DFT results

compound, symmetry, case, theory, largest spin moment on one atom [μB], measured
HfFe6Ge6, P6/mmm, -, DFT (PBE), 1.990, "ordered moment = 1.9 μB (for Fe, at a low temperature, by neutron diffraction, on a powder)"
CdCl2-type nickel chloride, -, +2% isotropic strain within the (0001) plane, HSE06 hybrid DFT, 1.644, unstrained NiCl2 (R-3m): ordered moment = 2.11 μB (for Ni)